At the PBE level, Sc5AlN6 (C2/m) (remark: doubtful: it includes the strain energy of another functional's geometry) shows a formation energy of -1.77 eV per atom.

According to rev-vdW-DF2, Zr2SSe3 (P-3m1) (P-3m1 order with 12% unlike pairs) has a calculated band gap of 0.20 eV.

At the PBE+D3 level, HgGaTe₂ (P6̄m2) (on the lattice of InGaTe2) shows a density of states within about 0.2 eV of the Fermi level of 0.470 states/eV per atom.

At the r2SCAN level, Na3VP2O8 (C2/c) shows a magnetic moment of 0.14 μB per atom.

At the PBE+D3(BJ) level, α-V2O5 (Pmmn) (remark: doubtful) shows a lattice constant c of 4.357 Å. When it is measured, a = 11.512, b = 4.371, c = 3.564 Å (alpha, orthorhombic layered, Pmnm setting, X-ray diffraction, on the paper's own axes).

According to PBEsol, Zn₂PI (P6̄m2) (at 0.5 GPa) has a lowest optical phonon at the zone centre (negative if imaginary) of 18.58 cm⁻¹.

At the PET-OMat-S (machine-learned potential) level, a two-dimensional (2D) nanosheet of Sb₄SSe₅ shows a formation energy of -0.26 eV per atom.

At the optB88-vdW level, RuIrNiAl (R3m) shows a density of states within about 0.2 eV of the Fermi level of 1.195 states/eV per atom.

According to MACE-MPA-0 (machine-learned potential), Sr2TiSnO6 (P4/m) has a formation energy of -2.81 eV per atom.

According to LDA, AgCu₂Al₃ (P2/m) has a density of states within about 0.2 eV of the Fermi level of 0.310 states/eV per atom.

At the PET-MAD-S 1.6 (machine-learned potential) level, Sc3YGaN5 (R3m) shows a formation energy of -1.72 eV per atom.

According to LDA, InGaNAs (P3m1) has a density of states within about 0.2 eV of the Fermi level of 0.363 states/eV per atom.